DFT results

compound & symmetry & system & theory & calculated band gap [eV] & expt. \\
\hline
In$_3$GaO$_6$ & No. 146 & - & WC & 1.3 & - \\
CuTaS$_3$ & No. 62 & (001)-oriented surface, 5.8 Å slab & DFT-PBEsol & 0.3 & CuTaS3 (Pnma): optical gap 1.0 eV (roughly, at an unstated temperature, by diffuse reflectance, on a powder) \\
MoWV$_2$O$_8$ & No. 1 & - & DFT-r2SCAN & 0.0 & - \\
ScSb & - & (001) film, about 12 Å thick, with Lu for the outermost Sc & DFT-PBEsol & 0.0 & - \\
α-anhydrous cadmium sulfate & No. 31 & (100)-oriented surface, 16.3 Å slab & r2SCANh+D4 & 4.6 & - \\
InAlO$_3$ & No. 160 & (11$\bar{2}$0)-oriented surface, 11.5 Å slab & DFT-r2SCAN & 2.0 & - \\
Ga2S2Se & Imm2 & - & HSE06@PBE & 1.4 & - \\
InGaSb$_2$ & No. 156 & (11$\bar{2}$0)-oriented surface, 9.1 Å slab & HSEsol & 1.4 & bulk Ga0.5In0.5Sb (alloy, F-43m): band gap 0.43 eV \\
InP & - & (110) film, about 10 Å thick, with As for the outermost P & r2SCAN+rVV10 & 1.1 & - \\
Sb$_3$AsO$_6$ & No. 4 & - & PBE+D3(BJ) & 2.9 & - \\
HfNbNO$_3$ & No. 4 & (100)-oriented surface, 14.9 Å slab & PBE0@PBE & 4.8 & - \\
WMoO$_6$ & No. 6 & - & PBE0@PBE & 3.6 & - \\